Simulation summary

At the PET-OMAD-S (machine-learned potential) level, In3Al3N5Sb (Cm) shows a polycrystalline shear modulus in the Voigt-Reuss-Hill approximation of 45.71 GPa, an aggregate Young's modulus Y (VRH) of 121.4 GPa, an ω_max(Γ) of the simulation cell of 715.2 cm⁻¹, a ν (Hill average) of 0.328, a longitudinal sound velocity vl (polycrystalline) of 5.587 km/s and a S-wave velocity of the polycrystalline material of 2.827 km/s.

At the GGA-PBEsol level, tetragonal Ga2Al4P3Bi3 (P-4m2, #115) shows a polycrystalline shear modulus in the Voigt-Reuss-Hill approximation of 29.59 GPa, an aggregate Young's modulus Y (VRH) of 76.02 GPa, an elastic modulus C11 of 102.7 GPa, an elastic modulus C12 of 29.96 GPa, an elastic modulus C13 of 43.81 GPa and an elastic modulus C33 of 89.14 GPa.

According to PET-OMAD-S (machine-learned potential), cubic MgZrAuAg (F-43m, #216) has a polycrystalline shear modulus in the Voigt-Reuss-Hill approximation of 34.43 GPa, an aggregate Young's modulus Y (VRH) of 93.32 GPa, an elastic modulus C11 of 133.1 GPa, an elastic modulus C12 of 94.76 GPa, an elastic modulus C44 of 50.96 GPa and a ν (Hill average) of 0.355.

At the PET-OMat-S (machine-learned potential) level, monoclinic TaCoRh (C2/m, #12) shows a polycrystalline shear modulus in the Voigt-Reuss-Hill approximation of 92.92 GPa, an aggregate Young's modulus Y (VRH) of 246.3 GPa, a ν (Hill average) of 0.325, a longitudinal sound velocity vl (polycrystalline) of 5.157 km/s, a S-wave velocity of the polycrystalline material of 2.625 km/s and an elastic Debye temperature θD of 362.8 K.

According to GGA-PBEsol, tetragonal Lu2Zn2AsSbO2 (P4mm, #99) has a polycrystalline shear modulus in the Voigt-Reuss-Hill approximation of 33.94 GPa, an aggregate Young's modulus Y (VRH) of 89.30 GPa, an elastic modulus C11 of 186.1 GPa, an elastic modulus C12 of 36.47 GPa and an elastic modulus C13 of 43.62 GPa.

According to PET-MAD-S 1.6 (machine-learned potential), KSnAs (P3m1) has a polycrystalline shear modulus in the Voigt-Reuss-Hill approximation of 16.12 GPa, an aggregate Young's modulus Y (VRH) of 40.68 GPa, an elastic modulus C11 of 57.94 GPa, an elastic modulus C12 of 15.28 GPa, an elastic modulus C13 of 17.64 GPa and an elastic modulus C33 of 41.70 GPa.

At the PET-OMAD-S+D3(BJ) (machine-learned potential) level, triclinic HfSe2BrCl (P1, #1) shows a polycrystalline shear modulus in the Voigt-Reuss-Hill approximation of 18.69 GPa, an aggregate Young's modulus Y (VRH) of 46.65 GPa, an ω_max(Γ) of the simulation cell of 311.1 cm⁻¹, a HfSe2Cl2–HfSe2Br2 mixing energy (P-1 endmembers as reference) of 4.645 meV/atom and a ν (Hill average) of 0.248.

According to PET-OMAD-S (machine-learned potential), tetragonal ordered Ga0.8Al0.2As (I-4m2, #119) has a polycrystalline shear modulus in the Voigt-Reuss-Hill approximation of 37.30 GPa, an aggregate Young's modulus Y (VRH) of 93.82 GPa, a ν (Hill average) of 0.258, an empirical Vickers hardness estimate of 5.633 GPa, a longitudinal sound velocity vl (polycrystalline) of 4.797 km/s and a S-wave velocity of the polycrystalline material of 2.741 km/s.

At the AM05+U level, tetragonal ordered ZnS0.25Se0.5Te0.25 (I-42m, #121) shows a polycrystalline shear modulus in the Voigt-Reuss-Hill approximation of 30.14 GPa, an aggregate Young's modulus Y (VRH) of 77.59 GPa, an elastic modulus C11 of 86.53 GPa, an elastic modulus C12 of 47.80 GPa and an elastic modulus C13 of 48.21 GPa.

According to GGA-PBEsol, monoclinic PbCd3SeS3 (Cm, #8) has a polycrystalline shear modulus in the Voigt-Reuss-Hill approximation of 8.98 GPa, an aggregate Young's modulus Y (VRH) of 24.83 GPa, an ω_max(Γ) of the simulation cell of 283.0 cm⁻¹, a PbCd3Se4–PbCd3S4 mixing energy (I-42m endmembers as reference) of -3.442 meV/atom, a ν (Hill average) of 0.382 and a longitudinal sound velocity vl (polycrystalline) of 2.930 km/s.

According to r²SCAN, monoclinic Fr2Na3Cl5 (C2/m, #12) has a polycrystalline shear modulus in the Voigt-Reuss-Hill approximation of 8.83 GPa, an aggregate Young's modulus Y (VRH) of 22.93 GPa, an ω_max(Γ) of the simulation cell of 197.7 cm⁻¹, a ν (Hill average) of 0.299, a longitudinal sound velocity vl (polycrystalline) of 2.889 km/s and a S-wave velocity of the polycrystalline material of 1.547 km/s.

At the SevenNet-l3i5 (machine-learned potential) level, NbV3Au2 (P-1) shows a polycrystalline shear modulus in the Voigt-Reuss-Hill approximation of 37.93 GPa, an aggregate Young's modulus Y (VRH) of 105.9 GPa, an ω_max(Γ) of the simulation cell of 280.2 cm⁻¹, a ν (Hill average) of 0.396, a longitudinal sound velocity vl (polycrystalline) of 4.420 km/s and a S-wave velocity of the polycrystalline material of 1.838 km/s.

According to PET-OMAD-S (machine-learned potential), L12 HfIr3 has a polycrystalline shear modulus in the Voigt-Reuss-Hill approximation of 151.5 GPa, an aggregate Young's modulus Y (VRH) of 383.6 GPa, an elastic modulus C11 of 412.7 GPa, an elastic modulus C12 of 203.2 GPa, an elastic modulus C44 of 194.0 GPa and an ω_max(Γ) of the simulation cell of 180.9 cm⁻¹.

According to PET-MAD-S 1.6+D3(BJ) (machine-learned potential), trigonal ordered In0.5Al0.5As0.25Sb0.75 (P3m1, #156) has a polycrystalline shear modulus in the Voigt-Reuss-Hill approximation of 24.06 GPa, an aggregate Young's modulus Y (VRH) of 62.47 GPa, an elastic modulus C11 of 86.59 GPa, an elastic modulus C12 of 38.20 GPa, an elastic modulus C13 of 27.29 GPa and an elastic modulus C33 of 105.5 GPa.

Experimentally, Ti0.75Nb0.25C (alloy, Fm-3m) has a Young's modulus of 497 GPa (nanoindentation). At the SevenNet-0 (machine-learned potential) level, rhombohedral Ti3NbC4 (R-3m, #166) shows a polycrystalline shear modulus in the Voigt-Reuss-Hill approximation of 141.6 GPa, an aggregate Young's modulus Y (VRH) of 361.4 GPa, an elastic modulus C11 of 449.0 GPa, an elastic modulus C12 of 168.2 GPa, an elastic modulus C13 of 192.2 GPa and an elastic modulus C33 of 420.8 GPa.

According to MACE-MPA-0 (machine-learned potential), monoclinic InB3Sb4 (Cm, #8) has a polycrystalline shear modulus in the Voigt-Reuss-Hill approximation of 30.62 GPa, an aggregate Young's modulus Y (VRH) of 81.77 GPa, a ν (Hill average) of 0.335, an empirical Vickers hardness estimate of 4.623 GPa, a longitudinal sound velocity vl (polycrystalline) of 4.535 km/s and a S-wave velocity of the polycrystalline material of 2.257 km/s.